First-principles data

compound & space group & case & expt. & functional & remark & result \\
\hline
Ga$_2$AsBi & I$\bar{4}$2d & - & - & PET-OMAD-S (machine-learned potential) & - & B$_0$ 50 GPa \\
Hf$_3$Se$_2$Te$_4$ & P$\bar{3}$m1 & - & - & HSE06+D3(BJ) & - & formation energy -1.16 eV/atom \\
Ga$_2$AlNAs$_2$ & P$\bar{3}$m1 & - & - & r2SCAN meta-GGA & - & mean density of states in a window of roughly ±0.2 eV centred on E$_F$ 0.306 states/eV per atom \\
Rb$_2$AgLuF$_6$ & Fm$\bar{3}$m & - & - & r2SCAN meta-GGA & - & electron band mass 0.52 mₑ \\
β-TaNO & - & +1.5% shear strain between [001] and [010] & - & PET-OMat-S (machine-learned potential) & - & ΔE vs. the undeformed cell 0.830 meV per atom; shear stress 1.624 GPa \\
La$_2$NiAlO$_6$ & R$\bar{3}$ & spins alternating (10-10) planes & - & HISS & - & net magnetization 0.00 μB per atom \\
Ba$_2$IrO$_4$ & P2/m & - & - & SCAN+rVV10 & doubtful: it includes the strain energy of another functional's geometry & formation energy -1.95 eV/atom \\
Ga$_7$P$_2$N$_2$Sb$_3$ & R3m & - & - & r2SCAN meta-GGA & - & mean density of states in a window of roughly ±0.4 eV centred on E$_F$ 0.106 states/eV per atom \\
PuSi$_2$ & Cmmm & - & - & optB86b-vdW & - & largest atomic spin magnetic moment 4.970 Bohr magnetons \\
Bi$_2$Sb$_4$SeTe$_8$ & P3m1 & - & - & rev-vdW-DF2 & - & formation energy -0.17 eV/atom \\
Ba$_2$WO$_5$ & Pnma & +0.5% biaxial strain in the (001) plane & unstrained Ba2WO5 (Pnma): band gap 3.9 eV (powder, UV-vis diffuse reflectance) & HSE06 hybrid DFT & - & calculated band gap E$_g$ 4.31 eV \\
ordered Cd$_{0.25}$Zn$_{0.75}$O & Cm & on the lattice of MgZn3O4 & Cd0.25Zn0.75O (alloy, P63mc): band gap 2.46 eV (film, near-band-edge luminescence) & DFT (PBEsol) & - & calculated band gap E$_g$ 0.33 eV \\